Compound  Symmetry  Case  Functional  Remark  Result  measured
LiInO2  P4/nmm  Mg substituting for Li, under +1.5% of biaxial strain in the (001) plane (on the ordered crystal's own axes), 25% Mg  r²SCAN+D3(BJ)  -  theoretical largest energy gap near the Fermi level 1.844 eV; theoretical electronic gap between occupied and empty levels 0.000 eV  undoped LiInO2 (tetragonal, I41/amd): band gap 4.0 eV (powder, UV-vis diffuse reflectance)
HfWC  No. 156  (11-20) face, film 7.8 angstroms in thickness  PBE  -  DOS within ~0.2 eV of EF 0.706 states/eV per atom  -
SnSeS  No. 1  sheet, 2-layer slab  HSE06@PBE  doubtful  IP 6.8 eV  -
Sn2CSi  No. 115  Bi_{Sn}, substitution level 1/16  PET-MAD-S 1.6 (machine-learned potential)  -  substitution energy 1.1 eV  -